KO4Cl (F-43m): theory against experiment

Lattice constant a
- measured: 7.47 Å (cubic KClO4 type, form stable above 295 C)
- calculated, DFT-PBE: 7.631 Å

Density
- measured: 2.177 g/cm³ (cubic, 613 K, X-ray density, X-ray powder diffraction)
- calculated, DFT-PBE: 2.071 g/cm³
- calculated, DFT-HSE06: 2.11 g/cm³

Volume
- measured: 17.37 Å³/atom (diffraction)
- calculated, rev-vdW-DF2: 17.51 Å³/atom
- calculated, DFT-PBE: 18.52 Å³/atom
- calculated, PBE+D3(BJ): 17.7 Å³/atom
- calculated, PBEsol+D3(BJ): 16.23 Å³/atom
- calculated, PET-OMat-S (machine-learned potential): 18.61 Å³/atom
- calculated, PBE+D3: 17.83 Å³/atom
- calculated, DFT-PBEsol: 17.59 Å³/atom
- calculated, SevenNet-0+D3(BJ) (machine-learned potential): 17.49 Å³/atom
- calculated, DFT-HSE06: 18.07 Å³/atom
- calculated, PET-OMat-S+D3(BJ) (machine-learned potential): 17.61 Å³/atom